Computed values

CaCd3Cu2 in P6/mmm by r2SCAN meta-GGA -> cell volume per atom 20.2 A^3/atom
AsTeY in I4/mmm by r²SCAN+rVV10 -> cell volume per atom 24.9 A^3/atom
rock-salt PbTe in Fm-3m by r²SCAN+rVV10 -> cell volume per atom 34.2 A^3/atom [lab value: volume = 33.36 Å³/atom (120 K, diffraction)]
AlCsF6Mg in Imma by HSE06 hybrid DFT -> cell volume per atom 14.3 A^3/atom